Computed values

Calculations on Li<sub>2</sub>ZnGe (lithium zinc germanide) (F-43m) with PBEsol yield a volume of 14 Å³/atom. As measured, Li2ZnGe (F-43m) has a volume of 14.28 Å³/atom (diffraction). With RPBE+D3, we obtain for hcp Cd ((10-10) biaxial strain, ε = -1.5%) a volume of 23 Å³/atom. Measurements on unstrained Cd (P63/mmc) find a volume of 21.59 Å³/atom (diffraction). Calculations on ordered Ga<sub>0.5</sub>Al<sub>0.5</sub>Sb (P-4m2) ((001) biaxial strain, ε = +0.75%) with PBEsol yield a volume of 29 Å³/atom. Calculations on K<sub>2</sub>PdBr<sub>4</sub> (potassium palladium bromide) (P4/mmm) (+2% uniaxial strain parallel to [001]) with SCAN yield a volume of 34 Å³/atom. In experiments on unstrained K2PdBr4 (P4/mmm), the volume is 33.79 Å³/atom (diffraction). Calculations on shandite Ni<sub>3</sub>Sn<sub>2</sub>S<sub>2</sub> (+1.2% uniaxial strain parallel to [0001]) with PBEsol yield a volume of 16 Å³/atom. In the lab, unstrained Ni3Sn2S2 (R-3m) shows a volume of 16.25 Å³/atom (diffraction). With PBE, we obtain for intermetallic AgAl<sub>3</sub> (Pm-3m) a volume of 17 Å³/atom. Calculations on 2H-SnS2 (P-3m1) with PBE+D3(BJ) yield a volume of 23 Å³/atom. With PBE+D3(BJ), we obtain for orthorhombic SiS2 (Ibam) (+1.2% biaxial strain in the (100) plane) a volume of 24 Å³/atom. Experimentally, unstrained SiS2 (Ibam) has a volume of 24.65 Å³/atom (diffraction).